DFT results

When InZrTaN4 (Imma) is calculated with r2SCAN, the enthalpy of formation is -1.10 eV/atom. When NbCl5 (monoclinic, C2/m) is measured, the formation enthalpy is -797.5 kJ/mol (298 K). When NbCl₅ (niobium pentachloride) (I4/m, tetragonal) is calculated with r2SCAN+rVV10, the enthalpy of formation is -1.47 eV/atom. We ran rev-vdW-DF2 on Cs₂Au₂Cl₅ (I-42m, tetragonal) and found that its enthalpy of formation is -1.19 eV/atom. We ran r2SCAN on ThMgGe (Pnma) and found that its enthalpy of formation is -0.55 eV/atom. When ThIrC₂ (Amm2, orthorhombic) is calculated with r2SCAN, the enthalpy of formation is -0.35 eV/atom. We ran r2SCAN on Zr₃Ga₅ (Cmcm, orthorhombic) and found that its enthalpy of formation is -0.67 eV/atom. We ran r2SCAN on Zn₆Ge₃Se₅S₇ (Cm, monoclinic) and found that its enthalpy of formation is -0.67 eV/atom. As measured, Li2CuO2 (Immm) has a formation enthalpy of -780.6 kJ/mol (powder, 298 K, HCl solution calorimetry at room temperature). When Li₂CuO₂ (lithium cuprate) (C2/m, monoclinic) is calculated with r2SCAN, the enthalpy of formation is -1.52 eV/atom. When TiSiPo (P4/nmm, tetragonal) is calculated with r2SCAN+rVV10, the enthalpy of formation is -0.52 eV/atom. We ran PBEsol on Th₂CuSi₃ (P-6m2, hexagonal) and found that its enthalpy of formation is -0.74 eV/atom. We ran r2SCAN on CoPS (cobalt phosphosulfide) (Pmn2₁, orthorhombic) and found that its enthalpy of formation is -0.61 eV/atom. When double perovskite Sr₂CrOsO₆ (R-3, rhombohedral) is calculated with r2SCAN, the enthalpy of formation is -2.43 eV/atom. We ran r2SCAN on ThHg₃ (Pm-3m, cubic) and found that its enthalpy of formation is -0.23 eV/atom. When GeBrCl (Pnma, orthorhombic) is calculated with r2SCAN+rVV10, the enthalpy of formation is -0.74 eV/atom. When SrCu₂As₂ (I4/mmm, tetragonal) is calculated with r2SCAN, the enthalpy of formation is -0.42 eV/atom. When Nb12SnGeSb2 (Fm-3) is calculated with r2SCAN, the enthalpy of formation is -0.32 eV/atom.